optB88-vdW gives a (010)-oriented GeSiO4 surface (#65) (12.3-Å-thick slab) (remark: doubtful: it includes the strain energy of another functional's geometry) a surface energy per unit area of 1.30 J/m².

PBE gives P(S) (site 2 of 2) in 4H-ZnS (#186) (1-in-16 replacement) (remark: doubtful: it includes the strain energy of another functional's geometry) a substitutional energy of 2.29 eV.

PBEsol predicts that the (11-20) surface of CaAl2Si2 (P-3m1) (8.3 Å film) has an average nearest-neighbor distance ⟨dNN⟩ of 2.569 Å, a film thickness t from the outermost nuclear positions of 6.533 Å and a min. internuclear distance of 2.449 Å.

BLYP predicts that the (100) surface of TiNbO4 (I-4m2) (7.8 Å film) has a work function Φ of 3.44 eV.

LDA predicts that neutral v(Sn) in SrAg2Sn2 (#139) (25-atom supercell) has an electronic DOS in a window of about ±0.4 eV centered on the Fermi energy of 0.434 states/eV per atom.

r²SCAN predicts that neutral v(Sn) in Si2GeSn (#187) (relative to the pure elements, supercell of 32 atoms) (remark: doubtful: it includes the strain energy of another functional's geometry) has a defect formation energy of 1.96 eV.

LDA predicts that ScAl5N6 (#157) (remark: doubtful) has a reciprocal of the direction-averaged inverse hole effective mass of 1.211 m_e.

PBEsol predicts that TiCo2Al2 (#107) has an a of 2.805 Å, a unit cell dimension c of 15.81 Å, a theoretical density of 5.863 g cm⁻³, an average nearest-neighbor distance ⟨dNN⟩ of 2.464 Å and a min. internuclear distance of 2.446 Å.

HSE06@PBE gives a (10-10)-oriented wurtzite AlP surface (6.7-Å-thick slab) a calculated smallest direct gap of 2.937 eV. In the lab, bulk AlP (F-43m) shows a smallest direct gap of 3.62 eV (experimental value from Madelung's handbook).

SevenNet-l3i5 (machine-learned potential) predicts that Al(Ga) in In3GaTe4 (#121) (1-in-4 replacement) has a substitutional energy of -0.30 eV.

HSE06 gives neutral v(Sb) in Sb2Te3 (#166) (35-atom supercell) (remark: doubtful: the step to a band edge, which was taken from another method's bands, may not hold here) a calculated energy gap between occupied and unoccupied states of 0.000 eV.

PET-OMAD-S (machine-learned potential) gives a neutral N vacancy (site 1 of 2) in β-Nb2N (P-31m) (27-atom cell, Nb-rich) a defect formation energy of 0.44 eV.